Formula; Space group; Case; Functional; Result; observed
AgInSn; Cm; ε_biax = +2% in the (010) plane; PBE; "electronic DOS in a window of about ±0.2 eV centered on the Fermi energy 0.458 states/eV per atom; average in-plane stress (σxx + σyy)/2 (tensile > 0) 0.748 GPa"; -
cobalt aluminide (CoAl); P2/m; -; PBE; "electronic DOS in a window of about ±0.2 eV centered on the Fermi energy 0.664 states/eV per atom; spin polarization near the Fermi level -18.87 %; highest spin moment of any atom 0.744 Bohr magnetons"; -
BaHf₂W₂S₆; P4/mmm; -; PET-OMAD-S (machine-learned potential); bulk modulus 100 GPa; -
AlCu; P6̄m2; ε_biax = +1.6% in the (0001) plane; LDA; mean atomic volume 13.2 Å3/atom; unstrained AlCu (C2/m): volume = 14.03 Å³/atom (diffraction)